Si3C2Sn (P3m1, no. 156), under biaxial strain of +1.5% in the (0001) plane by HSE06 hybrid DFT -> mean density of states in a window of roughly ±0.4 eV centred on E_F 0.066 states/eV per atom, strain energy per atom 6.364 meV per atom, average in-plane stress (tensile positive) 4.372 GPa
CoPtSr2Si2 (P-4m2, no. 115), under biaxial strain of +0.8% in the (001) plane by r2SCAN meta-GGA -> average volume per atom 24 Å^3/atom
Al5NiMoTi (P2, no. 3) by PET-OMat-S (machine-learned potential) -> average volume per atom 15 Å^3/atom
Mo5Ti3 (Imm2, no. 44) by HISS -> average volume per atom 16 Å^3/atom
MnMoNbV (P42/mmc, no. 131) by SevenNet-l3i5 (machine-learned potential) -> average volume per atom 15 Å^3/atom
AlIn3P4 (R-3m, no. 166), pressure: 6 GPa by TPSS (remark: doubtful: the k-mesh, or the interpolation on it, may be too coarse) -> mean density of states in a window of roughly ±0.2 eV centred on E_F 0.425 states/eV per atom
CuBC4N4 (P-43m), -1% biaxial strain in the (110) plane by HSE06 hybrid DFT -> theoretical density 1.851 g/cm^3, mean nearest-neighbour distance 1.276 Å, minimum distance from C to its nearest neighbors 1.151 Å, longest C bond length in the first coordination shell 1.151 Å, strain component in the direction normal to (110) 1.391 % [experiment: unstrained CuBC4N4 (P-43m): density 1.849 g/cm³ (from X-ray cell)]
SnPb3Se4 (I4/mmm, no. 139) by HSE06 hybrid DFT -> absorption edge at α = 10 μm⁻¹ 1.437 eV, reflectance R at λ = 589 nm 50.14 %, n at 589 nm 5.319, imaginary refractive index (589 nm) 1.656, n at 193 nm 0.815, imaginary refractive index (193 nm) 1.524
BiInNa2I6 (R3, no. 146) by r2SCAN meta-GGA (remark: doubtful) -> effective mass of electrons 0.63 m₀
Ga2Rh4CrAl (P4/mmm, no. 123), pressure: 6 GPa by GGA-PBEsol -> average volume per atom 13 Å^3/atom
SnNiCu2 (P4/mmm, no. 123) by GGA-PBEsol (remark: without LO-TO splitting) -> maximum zone-center phonon frequency (no LO-TO splitting) 226 cm^-1
MgCu4P2 (P42/mnm) by MACE-MPA-0 (machine-learned potential) (remark: without LO-TO splitting) -> maximum zone-center phonon frequency (no LO-TO splitting) 340 cm^-1
Cu2La2O5 (Pbam, no. 55), under biaxial strain of -1.2% in the (001) plane by r2SCAN meta-GGA -> cell length a 5.372 Å, unit cell dimension b 10.38 Å, lattice parameter c 3.925 Å, theoretical density 7.360 g/cm^3, mean nearest-neighbour distance 2.028 Å, minimum distance from Cu to its nearest neighbors 1.883 Å [experiment: Cu2La2O5 (Pbam): a = 5.546, b = 10.472, c = 3.88 Å (296 K, diffraction, on the paper's own axes)]
IrZrSi (Pnma, no. 62) by HSE12s -> average volume per atom 16 Å^3/atom
GaInCu4Zr10 (Cmmm, no. 65), pressure: 10 GPa by GGA-PBEsol -> mean density of states in a window of roughly ±0.4 eV centred on E_F 0.768 states/eV per atom
Nb6MnMg (Pm-3), -2.4% uniaxial strain along [111], other dimensions held by r2SCAN meta-GGA -> mean density of states in a window of roughly ±0.2 eV centred on E_F 0.672 states/eV per atom, strain energy per atom 6.481 meV per atom, uniaxial tensile stress (negative in compression) -5.231 GPa